When tetragonal Sr₂CaCu (P4mm) is calculated with SevenNet-0 (machine-learned potential), the B0 is 21 GPa.
When tetragonal MgHf₂In₃ (P4/mmm) is calculated with r2SCAN+D3(BJ)-ATM, the near-Fermi-level density of states (DOS, window half-width ≈ 0.4 eV) is 0.455 states/eV per atom.
When unstrained SiO2 (P42/mnm) is measured, the optical gap is 8.75 eV (single crystal, 290 K, optical absorption threshold). We ran PBE0 on monoclinic SiO₂ (C2) (-1.5% axial strain in the [100] direction) and found that its computed minimum vertical band gap is 8.355 eV.
When tetragonal AgCu (I4₁/amd) is calculated with BLYP, the formation energy per atom is 0.13 eV atom⁻¹.
We ran PBEsol on monoclinic LiAg₂Ga₃O₆ (C2/m) and found that its directionally averaged hole effective mass (harmonic mean) is 1.399 m_e, its VRH shear modulus G is 42.21 GPa, its VRH-averaged elastic modulus E is 115.1 GPa, its Γ-point frequency of the computational cell's topmost phonon branch is 672.2 cm⁻¹, its ν_VRH is 0.363 and its longitudinal sound speed in the polycrystalline material is 5.596 km/s.
We ran PBEsol on trigonal Cu₃Sc₃SeS₅ (P31m) (lattice fixed to that of Cu₃Al₃SeS₅) and found that its ⟨dNN⟩ is 2.259 Å and its Sc-site bond length averaged over the 4 nearest neighbours is 2.411 Å.
We ran PBEsol on InAl4Sb4As (Cm) (remark: doubtful) and found that its static relative permittivity is 14.4.
When monoclinic ordered Cs₁.₅Rb₀.₅PdSe₂ (C2) is calculated with vdW-DF3-opt2, the V/N is 31.1 Å3/atom.